DFT results

Q: What does HSE06 give for Mg$_5$CaAs$_4$ (#164)?
A: The conduction-band effective mass is 0.33 mₑ.

Task: estimate the HSE06+D3 result for C$_6$H$_6$BIO$_2$ (#2) (under 1.5 GPa).
Answer: longest B–neighbour distance in the first coordination sphere 1.363 Å and relative volume change -10.67 %

Task: estimate the r2SCAN result for InCo$_2$Y (#194).
Answer: electronic density of states near the Fermi level (within about 0.2 eV) 0.935 states/eV per atom, degree of spin polarisation around E$_F$ -36.96 % and largest atomic spin magnetic moment 1.471 Bohr magnetons

Q: What does HSE06 give for CrZr2NbN4 (I-4m2) (spins alternating (110) planes)?
A: The total magnetic moment per atom is 0.1 Bohr magnetons per atom.

Task: estimate the HSE12s result for VPt4SSe9 (P3m1).
Answer: largest atomic spin magnetic moment 1.959 Bohr magnetons

Task: estimate the mBEEF result for cesium hexafluoroiridate(IV) (Cs$_2$IrF$_6$) (#225).
Answer: calculated electronic band gap 0.0 eV

Q: What does AM05 give for RhBaSO$_6$ (#149) (shear strain of +1.5% between the [0001] and [11$\bar{2}$0] directions)?
A: The total magnetic moment per atom is 0.0 Bohr magnetons per atom.

Q: What does r2SCAN give for ScBN$_2$ (#12) (+2% strain along [100], no Poisson relaxation)?
A: The mean nearest-neighbour (NN) spacing is 1.661 Å, the shortest N nearest-neighbour distance is 1.423 Å and the longest N–neighbour distance in the first coordination sphere is 1.567 Å.

Q: What does HSE06 give for Pd$_3$S (#63) (+3% strain along [100], no Poisson relaxation)?
A: The calculated electronic band gap is 0.0 eV.

Task: estimate the PBEsol+SOC result for simple cubic Bi (Pm-3m).
Answer: electronic density of states near the Fermi level (within about 0.2 eV) 0.594 states/eV per atom and average v$_F$ 12.08 10⁵ m/s

Q: What does r2SCAN give for Sn$_3$Pb$_2$ZnTe$_5$Se (#8)?
A: The average Zn-site bond length (6 nearest neighbors) is 3.183 Å.

Task: estimate the r2SCAN result for Zr$_6$CAs (#148).
Answer: V/N 20 Å³/atom

Task: estimate the r2SCAN result for Ag$_3$Co$_4$ (#139) (remark: doubtful: it includes the strain energy of another functional's geometry).
Answer: ΔH$_f$ 0.2 eV/atom

Q: What does LDA give for Ti$_2$Si$_2$WC$_5$ (#156)?
A: The electronic density of states near the Fermi level (within about 0.2 eV) is 0.385 states/eV per atom.

Q: What does LAK give for SnGaFe$_4$Os$_2$ (#38) ((010) in-plane biaxial strain of +2.4%, no out-of-plane cell relaxation)?
A: The electronic density of states near the Fermi level (within about 0.2 eV) is 0.438 states/eV per atom, the degree of spin polarisation around E$_F$ is -25.38 % and the largest atomic spin magnetic moment is 2.980 Bohr magnetons.

Task: estimate the SevenNet-l3i5 (machine-learned potential) result for 2H-TaS2 (P63/mmc) (remark: doubtful: it includes the strain energy of another functional's geometry).
Answer: structural energy difference relative to the R$\bar{3}$m form -21.22 meV/atom

Task: estimate the MACE-MPA-0 (machine-learned potential) result for LaCsS$_2$ (#194).
Answer: V/N 33 Å³/atom

Task: estimate the r2SCAN result for GaFe$_2$La (#194).
Answer: G$_{VRH}$ 37.95 GPa, aggregate Young's modulus Y (VRH) 97.33 GPa, elastic modulus C$_{11}$ 168.9 GPa, elastic modulus C$_{12}$ 56.55 GPa, elastic modulus C$_{13}$ 39.91 GPa and elastic modulus C$_{33}$ 93.50 GPa

Task: estimate the GFN1-xTB (tight binding) result for Ti$_3$HfSe$_8$ (#12) (-0.75% (001) biaxial strain) (remark: doubtful: it relaxed to a cell whose proportions differ from the given one's by over 8%).
Answer: electronic density of states near the Fermi level (within about 0.4 eV) 1.621 states/eV per atom, energy relative to the unstrained structure 0.964 meV/atom and average in-plane normal stress (+ tensile, − compressive) -0.949 GPa

In experiments on NiSe2 (Pa-3), the volume is 17.67 Å³/atom (diffraction).
Q: What does PET-OMAD-S (machine-learned potential) give for NiSe2 (C2/m)?
A: The V/N is 17 Å³/atom.

Q: What does HSE12 give for TaCaO$_2$ (#12)?
A: The calculated electronic band gap is 0.0 eV.

Q: What does LDA give for Ga$_2$Ni$_3$IrCo$_2$ (#115)?
A: The electronic density of states near the Fermi level (within about 0.2 eV) is 0.853 states/eV per atom, the degree of spin polarisation around E$_F$ is -35.09 %, the G$_{VRH}$ is 89.30 GPa, the aggregate Young's modulus Y (VRH) is 238.3 GPa, the elastic modulus C$_{11}$ is 315.1 GPa and the elastic modulus C$_{12}$ is 190.7 GPa.

Q: What does PBEsol give for Hf4InGa (C2/m) (remark: doubtful: the average over energy may be far from the value at the Fermi level itself, and can even change the other way)?
A: The electronic density of states near the Fermi level (within about 0.2 eV) is 0.594 states/eV per atom.

Task: estimate the DD-r²SCANH result for nitrogen dioxide (NO$_2$) (#2) (under 4.5 GPa).
Answer: calculated electronic band gap 6.0 eV